DFT results

trigonal In$_2$CS in P3m1, no. 156; PBE+D3(BJ); heat of formation: 0.20 eV per atom
PbNbCSn in P3m1, at 2 GPa; GGA-PBE (remark: doubtful); unit cell dimension c: 8.429 angstrom; smallest first-neighbour distance of niobium: 1.982 angstrom; longest Nb–neighbour distance in the first coordination sphere: 1.982 angstrom
trigonal ordered Ga$_{0.75}$Al$_{0.25}$N in P3m1, no. 156; GW (G₀W₀@PBE); computed E$_g$: 3.61 eV [measured: Ga0.75Al0.25N (alloy, P63mc): band gap = 3.95 eV (film, 106 nm, 300 K, spectroscopic ellipsometry)]
vacancy-ordered double perovskite potassium hexabromostannate in Fm$\bar{3}$m, no. 225, +0.75% biaxial strain in the (001) plane; MACE-MPA-0+D3(BJ) (machine-learned potential); mean atomic volume: 32.6 Å^3/atom
orthorhombic ordered Sn$_{0.5}$Ge$_{0.25}$Si$_{0.25}$ in Pmm2, no. 25, -2.25% uniaxial strain along [100], other dimensions held; GGA-PBE (remark: doubtful); DOS within ~0.2 eV of E$_F$: 0.075 states/eV per atom
tetragonal ScGaAl$_2$N$_4$ in P$\bar{4}$2m, no. 111, +2.25% shear strain between [001] and [100]; GGA-PBEsol; elastic strain energy: 2.010 meV per atom; τ$_{shear}$: 2.467 GPa
ZrSeTe, sheet, +2% uniaxial strain in its plane, at right angles to a shortest lattice vector, other dimensions held; DFT-LDA; DOS within ~0.2 eV of E$_F$: 0.255 states/eV per atom; elastic strain energy: 1.730 meV per atom; uniaxial stress (tension positive): 0.895 N/m
monoclinic CoPd$_3$GeSi$_3$ in Pm, no. 6; GGA-PBE; DOS within ~0.2 eV of E$_F$: 0.305 states/eV per atom
hexagonal MnNiP in P$\bar{6}$2m, no. 189, +2.4% biaxial strain in the (10-10) plane; GGA-PBEsol; mean atomic volume: 11.2 Å^3/atom
tetragonal B$_2$PN in P$\bar{4}$m2, no. 115, -0.8% biaxial strain in the (001) plane; GGA-PBEsol (remark: without LO-TO splitting); ω$_{max}$(Γ): 919 1/cm
trigonal NbWCN in P3m1, no. 156; GGA-PBE; DOS within ~0.2 eV of E$_F$: 0.139 states/eV per atom
lead sulfide, atomically thin sheet, on the lattice of PbSe; LAK; computed E$_g$: 2.39 eV
Cs2AuBiBr6 in P4/mmm, at 2 GPa; WC; computed E$_g$: 0.00 eV
orthorhombic Sn$_2$ZrTiO$_6$ in Pmm2, no. 25; vdW-DF-C09; computed E$_g$: 1.55 eV
monoclinic ordered In$_{0.5}$Ga$_{0.5}$N in Cm, no. 8, -0.8% uniaxial strain along [100]; PET-OMat-S (machine-learned potential); mean atomic volume: 13.8 Å^3/atom
trigonal CSi$_2$ in P3m1, no. 156; DFT-LDA; calculated density: 3.008 g/cm³; avg. NN distance r$_{NN}$: 1.926 angstrom; cell length a: 3.182 angstrom; unit cell dimension c: 17.17 angstrom; ⟨d⟩ from the C site to its 4 NNs: 1.918 angstrom
tetragonal SrCaVO$_4$ in I4mm, no. 107; BLYP; DOS within ~0.2 eV of E$_F$: 0.311 states/eV per atom; spin polarization near E$_F$: 83.36 %; maximum site-projected spin moment: 0.782 μ_B
trigonal Be$_3$CS in P3m1, no. 156, -3.6% biaxial strain in the (0001) plane; HSE06@PBE; computed direct band gap: 2.939 eV
corundum-type indium oxide in R$\bar{3}$c, no. 167, +1.5% shear strain between [1-100] and [0001]; DFT-LDA (remark: doubtful); harmonic average of the effective mass of holes over crystal directions: 1.579 mₑ
tetragonal SrZrO$_2$Se in P4/mmm, no. 123, on the lattice of SrZrO2S; GGA-PBEsol; avg. NN distance r$_{NN}$: 2.337 angstrom; ⟨d⟩ from the Se site to its 2 NNs: 2.559 angstrom
rhombohedral Zr$_2$Nb$_3$N$_5$ in R$\bar{3}$m, no. 166, at 3 GPa; GGA-PBE; mean atomic volume: 11.2 Å^3/atom
wurtzite gallium nitride in P6$_3$mc, no. 186, +2% biaxial strain in the (0001) plane; PET-OMat-S (machine-learned potential); elastic strain energy: 11.69 meV per atom; mean biaxial stress (tension positive): 7.545 GPa
hexagonal NbNi in P$\bar{6}$m2, no. 187; GGA-PBE; DOS within ~0.2 eV of E$_F$: 0.835 states/eV per atom; Fermi velocity averaged over the Fermi surface: 4.029 10⁵ m/s
trigonal Pt$_2$Al$_3$ in P$\bar{3}$m1, no. 164, at 15 GPa; r2SCAN meta-GGA; DOS within ~0.2 eV of E$_F$: 0.155 states/eV per atom; melting point: 1848 K [measured: Pt2Al3 (P-3m1) at ambient pressure: melting point = 1521 °C (congruent)]
monoclinic InGaPSb in Pm, no. 6; SevenNet-0 (machine-learned potential); mean atomic volume: 28.1 Å^3/atom
CrRuAs2 in Pmc21; WC; computed E$_g$: 0.00 eV
K2TaNbO6 in Fm-3m; r2SCAN meta-GGA; calculated density: 5.842 g/cm³; avg. NN distance r$_{NN}$: 2.161 angstrom; cell length a: 7.987 angstrom; ⟨d⟩ from the K site to its 3 NNs: 2.824 angstrom
LiFeP2O7 in P21, spins ferromagnetic; GGA-PBE; mean atomic volume: 12.3 Å^3/atom [measured: LiFeP2O7 (P21): volume = 11.51 Å³/atom (diffraction)]
Hf2GeSiO8 in C2/m; SevenNet-0 (machine-learned potential); Hill-averaged shear modulus G$_H$: 113.7 GPa; isotropic Young's modulus in the Voigt–Reuss–Hill (VRH) scheme: 292.1 GPa; Poisson's ratio (Voigt–Reuss–Hill average): 0.285; speed of sound (longitudinal, polycrystalline): 7.078 km s⁻¹; polycrystalline shear wave velocity: 3.881 km s⁻¹; Debye temperature from elastic constants: 583.8 K
trigonal mercury telluride in P3$_2$21, no. 154; GGA-PBE; Hill-averaged shear modulus G$_H$: 8.61 GPa; isotropic Young's modulus in the Voigt–Reuss–Hill (VRH) scheme: 21.77 GPa; elastic stiffness c11: 25.43 GPa; elastic stiffness c12: 4.91 GPa; elastic stiffness c13: 11.55 GPa [measured: HgTe (F-43m): shear modulus = 14.7 GPa, Young's modulus = 39.4 GPa (290 K, Hill average from single-crystal stiffnesses)]
orthorhombic bismuth antimonate in Cmmm, no. 65, +2.4% uniaxial strain along [010]; GGA-PBE (remark: without LO-TO splitting); ω$_{max}$(Γ): 661 1/cm [measured: unstrained BiSbO4 (C2/c): highest zone-centre phonon = 783 cm⁻¹ (powder, Raman)]
spinel CdAl2O4 in Fd-3m; GGA-PBE; computed direct band gap: 2.665 eV